First-principles data

When Y7In8GeTe16 (R-3m) is calculated with r²SCAN, the volume per atom is 33 Å³ per atom.
When α-Zn2P2O7 (C2/c) is calculated with r²SCAN, the volume per atom is 11 Å³ per atom. In the lab, it shows a volume of 11.02 Å³/atom (350 K, diffraction).
When triclinic Li2Mg2Si4O11 (P-1, no. 2) is calculated with r²SCAN, the volume per atom is 11 Å³ per atom.
When rhombohedral Sb8Se3 (R-3m, no. 166) is calculated with r²SCAN+rVV10, the volume per atom is 29 Å³ per atom.
When tetragonal Zn3BeO4 (I-42m, no. 121) is calculated with r²SCAN, the volume per atom is 10 Å³ per atom.
When Cs7CaHg4Ge4Te16 (P1) is calculated with HSEsol, the volume per atom is 37 Å³ per atom.
We ran r²SCAN on tetragonal Ti4NiSb2 (I4/mcm, no. 140) and found that its volume per atom is 19 Å³ per atom.
When orthorhombic MnRhBi3 (Cmmm, no. 65) is calculated with r²SCAN+rVV10, the volume per atom is 25 Å³ per atom.
We ran r²SCANh on tetragonal ordered BeTe0.4375Se0.0625S0.5 (I-4, no. 82) and found that its volume per atom is 18 Å³ per atom.
We ran r²SCAN on orthorhombic Y11FeAl20O48 (F222, no. 22) and found that its volume per atom is 11 Å³ per atom.
We ran r²SCAN on tetragonal Zr4RhCd (P4/mmm, no. 123) and found that its volume per atom is 21 Å³ per atom.
We ran r²SCAN on monoclinic YIrO4 (P21/c, no. 14) and found that its volume per atom is 13 Å³ per atom.